Crystal	Symmetry	System	Theory	Remark	Calculated E_g [eV]	measured
rock salt scandium monosulphide	-	-	r²SCAN-L	-	0.00	band gap = 0 eV (metallic, no gap)
Al1 Ga2 N2 P1	No. 44	-	HSE	-	1.03	-
tetragonal silicon(IV) sulfide	-	-	sX-LDA	-	3.73	-
Cd2Nb2S7	C2/m	-	optB86b-vdW	-	0.45	-
ordered Sn0.5Si0.5O2	No. 65	-	DD-r²SCANH	-	5.36	-
Y2Pt3AuAl2	P3m1	on the lattice of Y2Pt3NiAl2	HSE	-	0.00	-
O4 Pb1 Zr1	No. 119	in the unit cell of ZrSnO4	HSE	-	3.27	-
Hf1 Mo1 Ru1 Ta1	No. 99	-	HSE	-	0.00	-
Br1 I2 K2 Na1	No. 71	-	HSE	-	4.85	-
normal spinel magnesium aluminum oxide	-	-3% (110) biaxial strain, out-of-plane dimension fixed	HSE	-	7.71	-
B2 Co1 Ni1 Sc1	No. 119	in the unit cell of YCoNiB2	r²SCAN+rVV10	-	0.00	-
Ni1 O1 Zr3	No. 63	+2% (001) biaxial strain, out-of-plane dimension fixed	optB88-vdW	-	0.00	-
As1 Bi2 P1 Rb4 Sr4	No. 107	in the unit cell of Cs4Sr4AsPBi2	HSE	-	1.15	-
Br1 Mg2 N1	No. 160	-	DFT-LDA	-	1.76	-
GaAlB2P4	Amm2	-3% biaxial strain in the (001) plane	revM06	-	2.22	-
Rh1 Ti3	No. 221	-	PBEsol+DMFT	-	0.00	-
2H-tungsten(IV) selenide	-	-	DD-RSH-CAM+SOC	-	1.42	band gap = 1.2 eV (indirect)
Al1 B1 N1 P1	No. 26	(100) in-plane biaxial strain of -1.5%	DFT-LDA	-	0.73	-
B8 Ta3 Zn1	No. 191	-	HSE	-	0.00	-
Ag3 S4 Ti1 Tl1	No. 215	-	evGW@r²SCAN	doubtful: the step to a band edge, which was taken from another method's bands, may not hold here	3.01	-
F2 Li1 Mn3 S4	No. 164	uniaxial [11-20] strain of -1%	r²SCAN	-	0.00	-
NaH2N	P-421m	-1.5% biaxial strain in the (001) plane	DD-RSH-CAM	-	6.16	-
ordered AuIn0.2Al0.8	No. 123	-	DFT-LDA	-	0.00	-
ordered AuBr0.5I0.5	No. 113	uniaxial [110] strain of -1%	r²SCAN-L	-	1.75	-
Ti2VRh	P4/mmm	-	optPBE-vdW	-	0.00	-
Ag2 Al4 Mo1 Nb1	No. 115	-	r²SCAN	-	0.00	-
ordered WS0.75Se1.25	No. 156	-	TASK	-	0.62	-
ZrPtIn5	P4/mmm	-	HSE	-	0.00	-
Ag2 Al1 Ga1 O4	No. 82	-	r²SCAN	-	0.84	-
Cu3 Sc2 Ti1	No. 65	in the unit cell of Sc2TiPd3	HSE	-	0.00	-
La1 Nb1 Se4	No. 88	-	TM	-	0.90	-
YGa3N4	I-42m	-	DD-r²SCANH+SOC	-	3.25	-